compound, space group, system, functional, remark, result, measured
PbTe3, P4/nmm, "(100) surface, 13.4 Å film", r²SCAN, doubtful, work function 4.51 eV, -
(100)-oriented ScNi2P2 surface, #139, 7.4 Å thick film, vdW-DF, -, density of states within about 0.2 eV of the Fermi level 0.532 states/eV per atom, -
(110)-oriented Hf4MoPd surface, #123, 4.7 Å thick film, GGA-PBEsol, -, work function 4.20 eV, -
Sc2Se, -, "film with its surfaces parallel to the (100) planes, approximately 7 Å thick, with Lu on the outermost Sc sites", HSEsol, -, computed band gap 0.00 eV, -
La2Ir3CuAl4, #21, "Zn_Al (site 2 of 3), 1 out of 12", PET-OMAD-S (machine-learned potential), -, substitution energy 0.81 eV, -
Sc3Cu2Zn, #164, "O_i⁰, 36-atom host supercell, chemical potentials taken from the elemental phases", MACE-MPA-0 (machine-learned potential), -, formation energy -4.45 eV, -
Ir3PtNi4Si8, Pm, "neutral Ni interstitial, 32-atom cell, from the pure elements", PET-OMat-S (machine-learned potential), -, formation energy 0.13 eV, -
Sc2Si3, #43, -, r²SCAN, -, formation energy -0.62 eV per atom, -
(010)-oriented Y2CrMoCSi2 surface, #8, 9.3 Å thick film, r²SCAN+rVV10, doubtful: it includes the strain energy of another functional's geometry, surface energy 2.42 J/m², -
Nb3In, P4/mmm, -, GGA-PBEsol, -, volume 18.3 Å³ per atom, Nb3In (Pm-3n): volume 18.64 Å³/atom (diffraction)
(110)-oriented Sc4AsSe4 surface, #87, 12.0 Å thick film, r²SCAN+rVV10, -, work function 3.79 eV, -
RbNaMg2P2, #99, -, PET-OMat-S+D3(BJ) (machine-learned potential), -, elastic constant C44 9.96 GPa; Poisson's ratio (Hill average) 0.247, -
Chevrel-phase Mo6BiSe8, -, "V_Se⁰ (3-fold site), 30-atom host supercell, chemical potentials taken from the elemental phases", vdW-DF3-opt2, doubtful: it includes the strain energy of another functional's geometry, formation energy 2.88 eV, -
Hg2Mg5CdTe8, Pm, -, PET-OMat-S (machine-learned potential), -, shear modulus (Hill average) 11.59 GPa; Young's modulus (Hill average) 31.27 GPa; highest zone-centre vibration of the computed cell 264.2 cm⁻¹; energy of mixing from HgCd3Te4 and HgMg3Te4 in the R3m structure 0.275 meV/atom; Poisson's ratio (Hill average) 0.349; longitudinal speed of sound in a polycrystal 3.206 km/s, -
Zr5C4N, #12, "O_C (site 2 of 2), 1 out of 12", HSE, -, substitution energy -4.12 eV, -
Ga3Bi, P63/mmc, "(0001) surface, 4.6 Å film", PET-OMat-S (machine-learned potential), -, surface energy 0.28 J/m², -
(001)-oriented CsHg2InSe4 surface, #23, 13.8 Å thick film, WC, -, ionization energy 5.56 eV, -
Ag3VS3Se, R3m, "Cd substituting for Ag, 1 in 12", r²SCAN, -, net spin moment of the cell 1 μB; largest spin moment on one atom 0.705 μB, -
(010)-oriented MgCdSeTe surface, #9, 13.2 Å thick film, LDA, -, ionization energy 5.85 eV, -
(110)-oriented MgPb4S4Se surface, #12, 11.6 Å thick film, r²SCAN, -, surface energy 0.41 J/m², -
TaNi2P2, -, "film with its surfaces parallel to the (11-20) planes, slab thickness of about 15 Å, indexed in the ordered cell, Ni atoms nearest the surface replaced with Ru", vdW-DF-C09, -, work function 4.64 eV, -
(10-10)-oriented Sc4AgCu2Ga surface, #166, 5.4 Å thick film, PET-MAD-S 1.6 (machine-learned potential), -, surface energy 1.49 J/m², -
Zn2Si3O8, C2/m, "neutral O vacancy (next to 1 Si), 39-atom cell, from the pure elements", r²SCAN+rVV10, -, formation energy 4.47 eV, -
ZrAu6Ag, #12, "V_Au⁰ (next to 2 Ag, 8 Au and 2 Zr), 32-atom host supercell, chemical potentials taken from the elemental phases", r²SCAN, -, formation energy 1.02 eV, -